With r2SCAN+D3(BJ), we obtain for Al2CdO6Sn (space group P-3m1) (under biaxial strain of +0.75% in the (0001) plane) a volume of 11 Å³/atom.
With GGA-PBE, we obtain for Sn3Bi2 (space group P-3m1) a volume of 34 Å³/atom.
With r²SCAN, we obtain for Ga3LaPd2 (space group P6/mmm) (under biaxial strain of +2.4% in the (10-10) plane) a volume of 19 Å³/atom. In experiments on unstrained Ga3LaPd2 (P6/mmm), the volume is 18.29 Å³/atom (diffraction).
With GGA-PBEsol, we obtain for AgMo (space group Cmmm) (+3% [100] uniaxial strain) a volume of 16 Å³/atom.
Calculations on ordered Mg2Si0.5Ge0.5 (space group R-3m) (under biaxial strain of +1.6% in the (0001) plane) with GGA-PBE yield a volume of 22 Å³/atom.
Calculations on ordered Ba0.75Ca0.25MnO3 (space group P-3m1) with PET-OMat-S (machine-learned potential) (remark: not the ground state) yield a volume of 13 Å³/atom.
Calculations on Al3AsGa3P5 (space group Pmm2) (+1% [100] uniaxial strain) with PET-MAD-S 1.6 (machine-learned potential) yield a volume of 21 Å³/atom.
Calculations on CoFe3MnNi (space group P4mm) with LDA yield a volume of 10 Å³/atom.
Calculations on samarium monotelluride (space group P63/mmc) (relaxed from the NiAs structure type) with LDA yield a volume of 32 Å³/atom.
With rigid-ion Morse (force field), we obtain for Al2BaO6Zr (space group R32) a volume of 11 Å³/atom.
With LDA, we obtain for Bi2CuPb (space group P4/mmm) a volume of 25 Å³/atom.
Calculations on C4Co4SrY (space group F222) with revPBE yield a volume of 12 Å³/atom.
Calculations on HfO6SnSr2 (space group P4/mbm) with r²SCAN yield a volume of 13 Å³/atom.
Calculations on aluminum (under 4 GPa) with EAM (force field) yield a volume of 16 Å³/atom. As measured, Al (Fm-3m) at ambient pressure has a volume of 16.41 Å³/atom (diffraction).
Calculations on CoGe4Ni2Ru (space group Pm) (under biaxial strain of +3% in the (001) plane) with GGA-PBEsol yield a volume of 14 Å³/atom.
Calculations on BrCsI2Sn perovskite (space group P4/mmm) (under biaxial strain of +0.75% in the (001) plane) with r²SCAN yield a volume of 46 Å³/atom.
Calculations on PbS6SrZr2 (space group Pmm2) with r²SCAN yield a volume of 26 Å³/atom.
Calculations on GeSc2Te4 (space group R3m) with optB88-vdW yield a volume of 30 Å³/atom.
Calculations on HgCdSeTe (space group Pmm2) (-1.5% biaxial strain in the (010) plane) with GGA-PBEsol yield a volume of 31 Å³/atom.
With PET-OMat-S (machine-learned potential), we obtain for GePdPtSi (space group Pm) a volume of 16 Å³/atom.
With PBE+D3(BJ), we obtain for ordered MoS0.5Se1.5 (space group P3m1) a volume of 19 Å³/atom.
With r²SCAN, we obtain for AuITe2 (space group Pmma) a volume of 32 Å³/atom. Experimentally, AuITe2 (Pmma) has a volume of 30.24 Å³/atom (diffraction).
With PBE+U, we obtain for NiO8Ta2Zr (space group P2) a volume of 12 Å³/atom.
Calculations on Pb3Ti2SnO9 (space group P4mm) (-1.5% biaxial strain in the (001) plane) with GGA-PBEsol yield a volume of 13 Å³/atom.
Calculations on CuZn2GaSe4 (space group R3m) (-1% biaxial strain in the (0001) plane) with r²SCAN yield a volume of 22 Å³/atom.
With GGA-PBEsol, we obtain for ordered Cd0.5Zn0.5S0.5Se0.5 (space group P3m1) (+2.4% [0001] uniaxial strain) a volume of 24 Å³/atom.
With GGA-PBEsol, we obtain for CNNb2 (space group R-3m) (under biaxial strain of +1% in the (10-10) plane) a volume of 11 Å³/atom.
Calculations on cubic Ba2BiO6Ta with r2SCAN+D3(BJ)-ATM yield a volume of 16 Å³/atom.
Calculations on CdZn2O3 (space group P3m1) with r²SCAN yield a volume of 13 Å³/atom.
With LDA, we obtain for ordered Hf0.8Zr0.2N (space group I4/mmm) a volume of 11 Å³/atom.
Calculations on AlAs3Ga2 (space group P3m1) (under biaxial strain of -2.25% in the (0001) plane) with PET-OMat-S (machine-learned potential) yield a volume of 23 Å³/atom.
Calculations on GeSi2N4 (space group P21/m) (+1.6% biaxial strain in the (001) plane) with GGA-PBE yield a volume of 12 Å³/atom.